Computed values

## CdRb₂Se₂O₆ (#166)
r²SCAN results
calculated minimum direct band gap: 4.681 eV
experiment: band gap = 4.75 eV (powder, UV-vis diffuse reflectance)

## Sn₃SiS₂Se₆ (#164)
PBE+D3(BJ) results
calculated minimum direct band gap: 0.733 eV

## zinc blende ZnS (#216)
PBEsol results
calculated minimum direct band gap: 2.075 eV
experiment: band gap = 3.54 eV (zincblende, 300 K, direct)

## zinc blende boron nitride, +1.5% uniaxial strain along [111]
HSE06 results
calculated minimum direct band gap: 10.12 eV
experiment: BN (hexagonal (h-BN), P63/mmc): smallest direct gap = 6.4 eV (film, 300 K, photocurrent spectroscopy)

## Zr₄Zn₃SnO₁₂ (#204), on the lattice of SnZn3Ti4O12
HSE06 results
calculated minimum direct band gap: 4.678 eV

## InGaN2 (P3m1), -1.5% biaxial strain in the (11-20) plane
PBE results
calculated minimum direct band gap: 0.255 eV
experiment: In0.5Ga0.5N (alloy, wurtzite, P63mc): band gap = 1.75 eV (film, 295 K, optical absorption)

## SrCa3Zn2N4 (Amm2), +1.5% biaxial strain in the (001) plane, other dimensions held
PBEsol results
calculated minimum direct band gap: 0.890 eV

## Sn₄S₅Se₃ (#156), -1.5% biaxial strain in the (0001) plane
B3LYP results
calculated minimum direct band gap: 1.732 eV
experiment: unstrained SnS1.25Se0.75 (alloy, P-3m1): optical gap = 1.71 eV (300 K, piezoreflectance)

## MgZn2O3 (Cm), +0.75% biaxial strain in the (001) plane
LDA results
calculated minimum direct band gap: 1.566 eV
experiment: MgZn2O3 (alloy, P63mc): band gap = 3.99 eV (film, optical transmission)

## InCu₂AlO₄ (#164)
HSE06 results
calculated minimum direct band gap: 3.380 eV

## VTaK₂O₆ (#123)
HSE03 results
calculated minimum direct band gap: 1.340 eV

## Cd₂Mg₂Te₃Se (#5), -0.5% biaxial strain in the (001) plane
PW91 results
calculated minimum direct band gap: 1.575 eV

## zinc-blende SnC (F-43m), at 4 GPa
GW (G0W0@PBE) results
calculated minimum direct band gap: 1.242 eV

## Li₅Cl₄Br (#71), at 2.5 GPa
PBE0@PBE results
calculated minimum direct band gap: 8.058 eV

## MgSiO₃ (magnesium metasilicate) (#12), +3% biaxial strain in the (100) plane, other dimensions held
PBE0@PBE results
calculated minimum direct band gap: 7.195 eV
experiment: unstrained MgSiO3 (enstatite, Pbca): band gap = 8.8 eV (300 K, normal-incidence specular reflectance)

## ZnNaHBr₂ (#47), at 5 GPa
HSE06@PBE results
calculated minimum direct band gap: 3.441 eV